Computed values

PBEsol predicts that GeSi$_2$Sn (space group R3m) ((0001)-plane biaxial strain: -1.2%) has a cell parameter a of 4.014 Å, a c-axis length of 20.22 Å, a density of 4.369 g/cm3, an avg. NN distance r$_{NN}$ of 2.435 Å, a d$_{min}$(Sn–first shell) of 2.548 Å and a maximum distance from Sn to its first-shell neighbors of 2.591 Å.

SevenNet-l3i5+D3(BJ) (machine-learned potential) gives Cl$_4$CsK$_3$ (space group R$\bar{3}$m) (-1.6% [11$\bar{2}$0] uniaxial strain) a volume of 33.1 Å³ per atom.

PBEsol gives K$_2$N$_6$NiO$_{12}$Sr (space group Fm$\bar{3}$) (P = 3 GPa) a calculated VBM–CBM gap of 0.89 eV.

PBE+D3(BJ) gives HfPtSe4 (space group P2/m) a volume of 22.4 Å³ per atom.

In the lab, GaN (P63mc) shows a shear modulus of 118 GPa, a Young's modulus of 320 GPa, a C11 of 359.4 GPa (wurtzite, single crystal, 303 K, resonant ultrasound spectroscopy with laser-Doppler interferometry), a C12 of 145 GPa (298 K), a C13 of 106 GPa (wurtzite) and a C33 of 387 GPa (wurtzite, 300 K). PET-OMat-S (machine-learned potential) gives GaN a Voigt–Reuss–Hill shear modulus of 117.2 GPa, a polycrystalline Young's modulus (Hill) of 286.4 GPa, a c$_{11}$ of 340.7 GPa, a c$_{12}$ of 105.3 GPa, a c$_{13}$ of 70.37 GPa and a c$_{33}$ of 368.8 GPa.

BLYP gives a sheet of VReS4 (+2% biaxial strain in its plane) an IP of 5.32 eV.

LDA gives Sn2Si3C4Ge (space group R3m) a volume of 13.9 Å³ per atom.

revPBE predicts that AlCo$_2$Nb (space group P4/mmm) has a mean density of states in a window of roughly ±0.2 eV centred on E$_F$ of 0.758 states/eV per atom and a mean Fermi speed of 3.722 10⁵ m/s.

PBE predicts that Tb2NiSi2 (space group C2/m) has a volume of 19.1 Å³ per atom.

MACE-MPA-0+D3(BJ) (machine-learned potential) gives SrPbZr2O6 (space group Amm2) a volume of 14.5 Å³ per atom.

r2SCAN+D3(BJ) gives S$_5$Se$_3$Sn$_2$Ti$_2$ (space group Pm) a mean density of states in a window of roughly ±0.4 eV centred on E$_F$ of 0.197 states/eV per atom.

PBEsol predicts that MnO$_4$V (space group Cmmm) has a mean density of states in a window of roughly ±0.2 eV centred on E$_F$ of 0.484 states/eV per atom, a spin polarization around the Fermi energy of -27.77 % and a maximum local spin moment of 2.588 μ_B.

PBEsol gives a two-dimensional crystal of ClNiO an avg. NN distance r$_{NN}$ of 2.018 Å, an out-of-plane distance between the outermost atoms of 4.867 Å, a cell parameter a of 3.061 Å, a lattice constant b of 3.746 Å and an avg. NN distance at the Ni site (4 neighbors) of 1.950 Å.

PBE0@PBE gives a two-dimensional crystal of Mo$_3$S$_4$Te$_2$ (+1.6% uniaxial strain along the shortest lattice vector) a calculated VBM–CBM gap of 2.67 eV.

MACE-MPA-0 (machine-learned potential) gives AlInN$_4$Sc$_2$ (space group P$\bar{4}$m2) a volume of 13.8 Å³ per atom.

HSE06@PBE predicts that spinel CdIn$_2$O$_4$ ((110)-plane biaxial strain: -3%) has a calculated VBM–CBM gap of 2.32 eV.

When unstrained NNaO3 (R-3c) is measured, the volume is 12.50 Å³/atom (diffraction). PET-OMAD-S (machine-learned potential) gives nitratine (NNaO$_3$) ((0001)-plane biaxial strain: +0.75%) a volume of 12.6 Å³ per atom.

PBE predicts that IrMoO$_5$ (space group Amm2) ((001)-plane biaxial strain: +3%) has a volume of 13.9 Å³ per atom.

optB88-vdW predicts that NiAs-type BiPt (space group P6$_3$/mmc) has a formation energy per atom of -0.10 eV per atom.

PBEsol predicts that PdRuSi (space group P$\bar{6}$2m) ((0001)-plane biaxial strain: +1%) has a cell parameter a of 6.296 Å, a c-axis length of 3.614 Å, a density of 9.459 g/cm3, an avg. NN distance r$_{NN}$ of 2.420 Å, a d$_{min}$(Ru–first shell) of 2.367 Å and a maximum distance from Ru to its first-shell neighbors of 2.434 Å.

MACE-MPA-0 (machine-learned potential) gives O$_3$W (space group Pm$\bar{3}$m) (remark: without LO-TO splitting) a highest phonon wavenumber at q = 0 (without LO–TO splitting) of 576 cm-1.

Experiment gives Ta (P-421m) a volume of 18.44 Å³/atom (295 K, diffraction). spline MEAM (force field) predicts that hcp Ta has a volume of 19.4 Å³ per atom.

EAM (force field) gives TiMo (space group Cmmm) (remark: doubtful: it relaxed to a cell whose proportions differ from the given one's by over 8%) a total-energy difference E − E_Pmm2 of -4.40 meV per atom.

vdW-DF gives Mg$_2$SSe (space group R$\bar{3}$m) a volume of 20.3 Å³ per atom.